LDA run on MoSSe (P63mc), sheet, 3 layers finished: calculated bandgap = 0.15 eV; vs measured: MoSSe (P3m1): band gap = 1.96 eV (film, 1 layer, 13 K, scanning tunnelling spectroscopy)
PBE0@PBE run on ordered Sn0.5Si0.5C(11-20) slab (P63mc), 6.7-Å-thick slab finished: calculated bandgap = 1.87 eV
PBE run on ordered In0.4Ga0.6P(010) slab (Cm), 6.0-Å-thick slab finished: calculated bandgap = 0.59 eV; vs measured: In0.4Ga0.6P (alloy, F-43m): optical gap = 1.85 eV (approximate, 3.5-4 nm film made by ion implantation on GaP(111), optical absorption)
PBEsol run on AgSe(110) slab (F-43m), 10.5-Å-thick slab finished: calculated bandgap = 0.00 eV